At the DFT (r2SCAN) level, a neutral Te vacancy defect (site 3 of 5) in ordered Mg0.2Zn0.8Te [No. 8] (30-atom cell, from the pure elements) shows a ΔEf of 3.48 eV.
At the DFT (LDA) level, a sheet of MnBi2Se2Te2 [R-3m] (1 layer) shows an ionization energy of 5.12 eV.
According to DFT (r2SCAN), NbMoSi3C5 [No. 8] has an average DOS within approximately ±0.4 eV of the Fermi level of 0.463 states/eV per atom and an enthalpy of mixing ΔH_mix from the Imm2 end members Nb2Si3C5 and Mo2Si3C5 of 4.235 meV atom⁻¹.
Experimentally, KCO2 (Pbam) has a formation enthalpy of -1347 kJ/mol for K2C2O4 (powder, 298.15 K, solution calorimetry). According to DFT (PBE), KCO2 [No. 55] has a heat of formation of -1.60 eV/atom.
At the PET-OMAD-S (machine-learned potential) level, Ba-site La in barium zinc oxysulfide [No. 63] (1 in 8) shows a substitutional energy of 0.63 eV.
At the HSE06@PBE level, a Ba2CdAs2(100) slab [No. 36] (9.1 Å film) shows an ionization energy of 3.77 eV.
Experimentally, GaP (P63mc) has a band gap of 2.19 eV (nanostructure, film, 10 K, photoluminescence excitation). According to DFT (PBE), a 2H-gallium monophosphide(10-10) slab (6.7 Å film) has a calculated direct gap Eg,dir of 1.632 eV.
According to DFT (PBE), Ge-site Zn in tantalum digermanide [No. 180] (16.7% Zn) has an average DOS within approximately ±0.4 eV of the Fermi level of 0.301 states/eV per atom.